Measurements on GaS (P63/mmc) find an ionisation energy of 6.5 eV. optB88-vdW gives a free-standing 2D crystal of beta-gallium(II) sulfide (space group P63/mmc, hexagonal) (2 layers) an ionization energy of 6.1 eV.
DFT-HSE06 predicts that Mg5Zn3O8 (space group R3m) has a theoretical widest gap in the density of states around EF of 4.242 eV and a theoretical energy separation between the highest filled and lowest empty states of 4.242 eV.
In the lab, Ga0.75Al0.25As (alloy, F-43m) shows a band gap of 1.81 eV (film, 300 K, direct, reflectivity). DFT (LDA) predicts that Ge substituting for Al in Ga3AlAs4 (space group Pmm2) (1 in 4) has a theoretical widest gap in the density of states around EF of 0.253 eV and a theoretical energy separation between the highest filled and lowest empty states of 0.000 eV.
In the lab, GaSe (R3m) shows a band gap of 2.0 eV. HSE06@PBE gives gamma-gallium selenide a theoretical lowest direct band-gap energy E_dir of 1.363 eV.
DFT (LDA) gives the Al3 Cu1 Ni1 (11-20) surface (space group P3m1, trigonal) (6.1 Å film) (remark: doubtful: it includes the strain energy of another functional's geometry) a specific surface energy of 1.7 J m-2.
MACE-MPA-0 (machine-learned potential) gives antiperovskite Rb3AuO (space group Pm-3m) a largest normal-mode wavenumber at the simulation cell's Brillouin-zone center of 149.3 cm⁻¹.
DFT-PBE gives Hf1 Nb1 O4 (space group P-4m2, tetragonal) (remark: doubtful) an electronic density of states near the Fermi level (within about 0.4 eV) of 0.517 states/eV per atom.
DFT-PBEsol predicts that the (100) surface of Hf3Zr2TiN6 (space group C2/m) (4.7 Å film) has a mean nearest-neighbour (NN) spacing of 2.145 Å, a film thickness (nucleus to nucleus) of 3.070 Å and a shortest interatomic distance of 2.097 Å.
DFT-PBE gives the C1 Ge1 Pb1 Si1 (11-20) surface (space group R3m, rhombohedral) (7.6 Å film) (remark: doubtful: it includes the strain energy of another functional's geometry) a specific surface energy of 0.7 J m-2.
DFT-PBEsol predicts that Ba2GaVO6 (space group Fm-3m) has a ⟨ε∞⟩ of 6.534.
DFT-r2SCAN predicts that a neutral Ti-on-V antisite (site 1 of 2) in HfTiV2O8 (space group Cmm2) (24-atom cell) has an electronic density of states near the Fermi level (within about 0.4 eV) of 0.257 states/eV per atom, an electron spin polarization in an energy window around EF of 99.79 %, a net μ_spin per cell of 3 Bohr magnetons and a largest atomic spin magnetic moment of 1.106 Bohr magnetons.
DFT (LDA) predicts that the (001) surface of RhSn (space group P213) (5.1 Å film) has a specific surface energy of 1.3 J m-2.